Comparing methods with experiment: volume

Tl4ZrS4 (P-1): calculated: r²SCAN+rVV10 26.33 Å³/atom | expt.: 26.31 Å³/atom (296 K, diffraction)
Sr2V2O4(SeO3)3 (P21/c): calculated: r2SCAN meta-GGA 15.1 Å³/atom | expt.: 15.11 Å³/atom (296 K, diffraction)
LiYbF4 (I41/a): calculated: r2SCAN meta-GGA 11.51 Å³/atom; r²SCAN+rVV10 11.36 Å³/atom | expt.: 11.63 Å³/atom (diffraction)
Li2Cd3(SeO3)4 (P-1): calculated: r2SCAN meta-GGA 14.75 Å³/atom | expt.: 14.68 Å³/atom (298 K, diffraction)